First-principles data

Mo6CoCu in Pm-3 / AM05+SOC / net magnetization: 0.10 μB per atom
Al2 Co1 Cu1 in P4/mmm, using the TiCuAl2 cell parameters / LDA+SOC / net magnetization: 0.02 μB per atom
Rb2MnI5Br in I4mm / DFT-LDA / net magnetization: 0.35 μB per atom
Mn4 Ni1 Pt1 in Cmmm / r2SCAN meta-GGA (remark: doubtful: it relaxed to a cell whose proportions differ from the given one's by over 8%) / net magnetization: 2.87 μB per atom
MnSnBr6 in R-3 / HISS / net magnetization: 0.00 μB per atom
Ag5 Ti3 in Amm2 / SCAN+rVV10 / net magnetization: 0.43 μB per atom
D022 VPt3 in I4/mmm / SCAN+rVV10 / net magnetization: 0.24 μB per atom; vs measured: saturation moment per atom = 0.025 μB (4.2 K, high-field magnetization to 150 kOe)
Fe1 Ir1 Mn1 Sn1 in Pmmm / PBEsol+SOC / net magnetization: 1.41 μB per atom
CoPdNi2 in R3m / LDA+SOC / net magnetization: 0.83 μB per atom
CuPtF6 in R-3, -2% uniaxial strain along [0001] / HSE06 hybrid DFT / net magnetization: 0.12 μB per atom
Co2 Fe1 Ni1 Zr2 in C2/m / HSE06 hybrid DFT / net magnetization: 0.82 μB per atom
Cu1 O2 S1 Si1 in Pmc2_1, under 2 GPa pressure / PBEsol+D3 (remark: doubtful: the run may have ended in a false, metastable or unconverged electronic or spin state) / net magnetization: 0.00 μB per atom
Co1 Hf8 Rh1 Zn2 in I4/mmm / PBEsol+SOC / net magnetization: 0.04 μB per atom
Se2 V1 Zn1 in P-4m2, using the VMnSe2 cell parameters / vdW-DF-C09 / net magnetization: 0.00 μB per atom
Co1 Ge1 Mn2 in F-43m / HISS (remark: doubtful: the run may have ended in a false, metastable or unconverged electronic or spin state) / net magnetization: 2.27 μB per atom; vs measured: saturation moment per atom = 0.7475 μB (polycrystal, 5 K, SQUID)
Fe3Rh in Pm-3m / rSCAN (remark: not the ground state) / net magnetization: 2.46 μB per atom; vs measured: Fe0.75Rh0.25 (alloy): saturation moment per atom = 2.39 μB (0 K)
Al3 Fe1 Pd2 in P-3m1 / r2SCAN meta-GGA (remark: not the ground state) / net magnetization: 0.29 μB per atom
CaRhCoP2 in I-4m2, +1.5% shear strain between [110] and [001] / DFT (PBEsol) / net magnetization: 0.11 μB per atom
Fe2CoNi3 in P2/m / PBEsol+SOC / net magnetization: 1.49 μB per atom
Eu1 Mn2 P2 in P-3m1 / SOGGA / net magnetization: 2.06 μB per atom
Ag4 Cu1 Rh1 in Pmmm / DFT (PBEsol) / net magnetization: 0.07 μB per atom
Mn1 Se4 Zn3 in P-43m / DFT (PBEsol) / net magnetization: 0.62 μB per atom
Ba1 Mn1 O1 S1 in P2_1/m, (010) biaxial strain, ε = +1% / AK13 / net magnetization: 0.00 μB per atom
Fe1 Ni1 Pt2 in P4/mmm / r2SCAN meta-GGA / net magnetization: 1.29 μB per atom
Fe1 I4 Li1 in I-4 / PBEsol+SOC / net magnetization: 0.00 μB per atom
Eu2 Pd3 in Immm / HSE06 hybrid DFT / net magnetization: 2.84 μB per atom
Au10 Ta1 V1 in Imm2 / r2SCAN meta-GGA (remark: not the ground state) / net magnetization: 0.21 μB per atom
Br6 Fe1 In1 V1 in P312 / optB86b-vdW (remark: not the ground state) / net magnetization: 0.72 μB per atom
Ni3 Ti1 in Pm-3m, using the TiRh3 cell parameters / r2SCAN meta-GGA / net magnetization: 0.00 μB per atom
1T-vanadium disulfide / optB88-vdW / net magnetization: 0.20 μB per atom
Co3V2O8 (cobalt orthovanadate) in P-1 / HSE06 hybrid DFT / net magnetization: 0.69 μB per atom
Co2 Cu1 Y2 in Immm / DFT (PBEsol) / net magnetization: 0.07 μB per atom